Simulation summary

trigonal Ga<sub>2</sub>InP<sub>3</sub> [No. 156] by PBEsol (remark: without LO-TO splitting) → highest optical phonon frequency at Γ 369 cm^-1
tetragonal SnSiC<sub>2</sub> [No. 115], +2.4% biaxial strain in the (001) plane by PBE0 → calculated E<sub>g</sub>^dir 3.438 eV
hexagonal TaAl<sub>2</sub> [No. 191] by PBE → (ρλ)_ab 11.66 10⁻¹⁶ Ω m², ρ × λ parallel to the c axis 9.232 10⁻¹⁶ Ω m²
Si3Sn [P3m1], at 1.5 GPa by PBE → average DOS within approximately ±0.4 eV of the Fermi level 0.091 states/eV per atom
TlTcO4 [I41/a] by SevenNet-0 (machine-learned potential) → E<sub>form</sub> -1.4 eV per atom
orthorhombic NbW<sub>3</sub>S<sub>8</sub> [No. 25], +0.5% biaxial strain in the (010) plane by PBE+D3(BJ) → longest S bond length in the first coordination shell 2.455 Å, strain along the (010) plane normal -0.132 %
LaAlO3 [I4/mcm], +2% uniaxial strain along [001] by PBE → strain energy E<sub>s</sub> 3.254 meV/atom, uniaxial stress (tension positive) 4.668 GPa
hcp copper by LDA → mean atomic volume 11 Å3/atom; vs observed: Cu (Fm-3m): volume 11.81 Å³/atom (diffraction)
rhombohedral Mg<sub>2</sub>Mn<sub>3</sub>AlSe<sub>8</sub> [No. 166] by PBEsol → average DOS within approximately ±0.4 eV of the Fermi level 0.401 states/eV per atom, spin polarization near the Fermi level 49.33 %, largest on-site spin moment 3.704 Bohr magnetons
rhombohedral Y<sub>3</sub>LuO<sub>6</sub> [No. 146], +1.2% biaxial strain in the (0001) plane by PBE → lattice parameter a 5.832 Å, c 14.94 Å, crystallographic density D<sub>x</sub> 6.084 g/cc, mean nearest-neighbour distance 2.241 Å, smallest first-neighbour distance of yttrium 2.248 Å, longest Y bond length in the first coordination shell 2.368 Å
trigonal MnFeCo [No. 156] by MACE-MPA-0 (machine-learned potential) → C<sub>44</sub> 72.53 GPa, Poisson's ratio from the Hill-averaged bulk and shear moduli 0.234, polycrystalline longitudinal sound velocity 5.136 km s⁻¹, transverse elastic wave velocity in the polycrystal 3.026 km s⁻¹, Debye temperature from elastic constants 452.8 K
orthorhombic AlBN<sub>2</sub> [No. 51], at 1.5 GPa by LDA → calculated E<sub>g</sub>^dir 2.685 eV
orthorhombic In<sub>3</sub>P<sub>2</sub>As [No. 44] by GFN1-xTB (tight binding) → Debye temperature from elastic constants 232.4 K
monoclinic PZT 50/50 [No. 8] by PBE → E<sub>form</sub> -2.4 eV per atom
monoclinic Sr<sub>2</sub>Ga<sub>3</sub>Al<sub>5</sub> [No. 3] by PBEsol → smallest first-neighbour distance of strontium 3.311 Å, longest Sr bond length in the first coordination shell 3.582 Å
trigonal Cd<sub>3</sub>SeTe<sub>2</sub> [No. 156], +2% uniaxial strain along [0001] by PET-MAD-S 1.6 (machine-learned potential) → strain energy E<sub>s</sub> 1.973 meV/atom, uniaxial stress (tension positive) 1.004 GPa
ZnCr2O4 [I41/amd] by r2SCAN → G<sub>VRH</sub> 77.58 GPa, polycrystalline Young's modulus (Hill) 206.1 GPa, largest on-site spin moment 2.406 Bohr magnetons, Poisson's ratio from the Hill-averaged bulk and shear moduli 0.328, polycrystalline longitudinal sound velocity 7.506 km s⁻¹
cubic zinc hexafluorozirconate by r²SCAN+rVV10 → mean atomic volume 16 Å3/atom
normal spinel cobalt gallate by vdW-DF-cx → hole effective mass m<sub>h</sub>* harmonically averaged over directions 3.132 m_0, largest on-site spin moment 2.557 Bohr magnetons
orthorhombic perovskite potassium niobate, started as Pm by revPBE → E − E(Amm2) 0.14 meV/atom
rhombohedral GaAl<sub>3</sub>O<sub>6</sub> [No. 146], on the lattice of ScAl3O6 by PBE → electron effective mass 0.36 m_0
hexagonal NbWMo<sub>2</sub>Se<sub>8</sub> [No. 187], +1.5% uniaxial strain along [1-100] by r²SCAN+rVV10 → lattice parameter a 3.382 Å, c 26.02 Å, crystallographic density D<sub>x</sub> 7.158 g/cc, mean nearest-neighbour distance 2.549 Å, smallest first-neighbour distance of molybdenum 2.538 Å, longest Mo bond length in the first coordination shell 2.552 Å
tetragonal LaMnCrGe<sub>2</sub> [No. 119] by PET-OMat-S (machine-learned potential) (remark: not the ground state) → G<sub>VRH</sub> 52.61 GPa, polycrystalline Young's modulus (Hill) 128.4 GPa, C<sub>11</sub> 130.3 GPa, C<sub>12</sub> 41.67 GPa, C<sub>13</sub> 55.29 GPa, C<sub>33</sub> 124.4 GPa
Ru2PtNi [P3m1] by PET-OMat-S (machine-learned potential) → E<sub>form</sub> 0.0 eV per atom